| formula | space group | system | method | remark | result | lab value |
|---|---|---|---|---|---|---|
| Ni6 Pr12 Zn1(111) surface | Im-3 | spin polarisation off | r²SCAN | - | surface energy 0.95 J/m² | - |
| Cu3Au-type TiIr3 | - | - | r²SCAN | - | shear modulus 184 GPa; elastic modulus 463 GPa | - |
| Ruddlesden-Popper Ba2ZrO4 | I4/mmm | - | r2SCAN, at 300 K with vibrations | - | phonon-corrected volume V at room temperature from the r2SCAN meta-GGA 17.14 Å³/atom | volume 17.16 Å³/atom (diffraction) |
| Ir1 Ni7 | Fm-3m | - | PBEsol | - | mass per unit volume 11.44 g cm⁻³; energy relative to the most stable decomposition products 30 meV per atom; density of states at the Fermi energy 1.86 per eV per atom | - |
| In1 O4 Ru1 | P21/c | - | r²SCAN | - | bulk modulus B0 200 GPa | - |
| C2 O1 Ta3(10-1) surface | C2/m | - | r²SCAN | - | electron work function 4.07 eV | - |
| Cd5 O1 Se4 | I-4m2 | - | HSE06 | - | calculated smallest direct band-gap energy Eg,dir 1.24 eV | - |
| C4 Ga1 Zr3(310) surface | Pm-3m | - | r²SCAN | - | surface energy 1.44 J/m² | - |
| Bi2 Ga4 O9 | Pbam | - | r2SCAN, harmonic | - | lowest Γ-point optical phonon frequency (r2SCAN, negative if imaginary) -39 cm^-1; max. phonon frequency at q = 0 (r2SCAN, without NAC) 865 cm^-1; r2SCAN frequency of the softest cell-doubling mode (imaginary shown as negative) -38 cm^-1; r²SCAN minimum phonon frequency (negative if imaginary, otherwise set to 0) -39 cm^-1; phonon cutoff frequency from r2SCAN 877 cm^-1 | highest zone-centre phonon 851 cm⁻¹ (powder, FTIR absorption peak) |
| Na1 O6 Sb1 Sr3 | R-3c | element: O, hole: whole | r2SCAN, with a whole hole | - | first-inflection energy of the oxygen K absorption edge with a full 1s core hole 531.4 eV; O K-edge first-peak energy with a full core hole 532.1 eV; cross-section σ at the first oxygen K-edge NEXAFS peak with a full 1s hole 0.702 Mb; photon energy of the most intense O 1s NEXAFS resonance with a full core hole 536.7 eV | - |
| C1 N4 Si2 | Aea2 | - | r²SCAN | - | net magnetization 0.00 Bohr magnetons per atom | - |
| Hf1 Zr1(0001) surface | P-6m2 | - | r²SCAN | - | surface energy 2.08 J/m² | - |
| CaAuBi | F-43m | gap: HSE06 | PBEsol, with independent particles | - | thickness needed to block 193 nm light to OD 3 56 nm; real part of the film's complex refractive index at 193 nm 0.98; extinction coefficient k of the film at 193 nm 2.00 | - |
| triclinic NiV2O6 | - | - | r2SCAN+U | - | Λ50 (r2SCAN+U phonon BTE, 300 K) 32.3 nm; four-phonon contribution to the total scattering rate of heat-carrying phonons at room temperature (BTE, r2SCAN+U) 6.0 % | - |
| Sc2TiO5 | Amm2 | - | r2SCAN, of the electrons alone, at long wavelengths | - | birefringence δ 0.031; refractive index 2.097 | - |
| Eu1 O4 Tm2 | Pnma | - | harmonic phonons in HSE06 (as a correction to r2SCAN's, with PBEsol+U's Born charges) | - | rms vibrational amplitude of oxygen along a single axis at 298 K with the HSE06 hybrid functional 0.078 Å; HSE06 oxygen phonon band center 386 cm^-1 | - |
| Cd1 Ga1 Tb1 | P-62m | - | Meep, on r2SCAN | - | polarization extinction ratio (PER) of the wire grid at 193 nm 13.3 dB; wire-grid polarizer transmittance at 193 nm 28 % | - |
| Sn3 Te4 | R-3m | - | HSE06+D3 | - | four-phonon scattering fraction for heat-carrying phonons at room temperature (BTE, HSE06) 8.2 %; phonon MFP at 50% of cumulative κL at room temperature from the HSE06 Boltzmann transport equation 18.5 nm; increase in lattice thermal conductivity on isotopic purification at room temperature (HSE06) 1.4 % | - |
| C3 Mn2 Th2 | C2/m | - | r²SCAN | - | largest local moment 2.23 μB; saturation magnetisation μ_0M_s 0.00 T; magnitude of the spin polarisation of the Fermi-level density of states 0.00 %; energy gain of the FM state over the most stable alternative spin configuration -144 meV per magnetic atom | - |
| Co3 Th1 | R-3m | - | r2SCAN+DMFT at 600 K with a fixed double counting, paramagnetic, with an assumed rate for phonons | with mostly assumed scattering | ρ(T = 600 K) calculated within DMFT 95 μΩ cm | - |
| Hf2 O1 Zr2 | P4/mmm | - | r²SCAN | - | ΔEf -1.16 eV per atom | - |
| Cd4BeTe5 | I-4 | - | MPB, on r2SCAN+rVV10 with the gap of HSE06 | - | shortest wavelength with anomalous dispersion in a waveguide 867 nm | - |
| Ag2S3 | C2/c | - | HSE06 | - | ΔEf 0.00 eV per atom | - |
| alpha-PbO2-type GeO2 | - | - | r²SCAN | - | net magnetization 0.00 Bohr magnetons per atom | - |
| In2 S1 Te2 | Imm2 | - | AMSET without the carriers' screening of phonons (r2SCAN's bands fitted to HSE06's, with spin-orbit coupling) | - | n-type carrier mobility at 600 K computed with AMSET 91 cm²/(V s); peak n-type thermoelectric power factor S²σ at 600 K from AMSET 14.8 μW/(cm K²); n-type Seebeck coefficient S (10¹⁹ cm⁻³, 600 K, AMSET) -195 uV/K; peak dimensionless figure of merit for electron carriers at 600 K with an assumed phonon thermal conductivity κph 0.29; AMSET electron mobility along the second-best axis at 600 K 96 cm²/(V s); electron POP scattering rate at 600 K (undoped crystal) 93.4 per ps | - |
| SnTe2 | P-3m1 | - | Boltzmann equation in r2SCAN+rVV10 | without scattering by electrons; metallic, and in good metals electrons carry most of the heat; the lattice part leaves out scattering by electrons, so may be too high | r2SCAN Boltzmann-transport lattice thermal conductivity anisotropy (highest/lowest direction) at room temperature 4.68; smallest principal value of the lattice thermal conductivity tensor at room temperature from the Boltzmann transport equation with r²SCAN 0.72 W/(m·K); r²SCAN+rVV10 κl,avg at room temperature 2.48 W/(m·K) | - |
| Ca1 Nb3 O6 | Immm | - | r2SCAN+rVV10 | - | shear modulus 97 GPa; elastic modulus 248 GPa | - |
| Hf1 N4 Ti4(31-2) surface | C2/m | - | r²SCAN | - | surface energy 1.62 J/m² | - |
| La2S3 | Pnma | - | r2SCAN+rVV10 | - | r2SCAN phonon thermal conductivity in the a direction at room temperature from Boltzmann transport theory 2.64 W/(m·K); lattice thermal cond. κ_latt ∥ b (T = 300 K, r2SCAN, Boltzmann eq.) 3.85 W/(m·K); phonon thermal conductivity along the c axis at room temperature from r2SCAN Boltzmann transport calculations 2.05 W/(m·K); phonon mean-free-path at a normalised accumulated thermal conductivity of 0.5 at room temperature (Peierls–Boltzmann equation, r²SCAN) 21.2 nm; average LTC at room temperature excluding isotope scattering, from r2SCAN Boltzmann transport calculations 2.85 W/(m·K); four-phonon contribution to the total scattering rate of heat-carrying phonons at room temperature (BTE, r2SCAN) 4.0 % | La2S3 (phase not stated): thermal conductivity 2.3 W/(m K) (293 K); La2S3 (γ, Th3P4-defect structure, I-43d): thermal conductivity 2.3 W/(m K) |
| Ag1 Cu1 Hg1 Se4 Si1 | I-4 | - | r²SCAN | - | ΔEf -0.33 eV per atom | - |
| LaPdSi2 | Cmcm | - | r²SCAN | - | shear modulus 55 GPa; elastic modulus 141 GPa | - |
| beta1-Mg3In | - | - | r²SCAN | - | bulk modulus B0 45 GPa | - |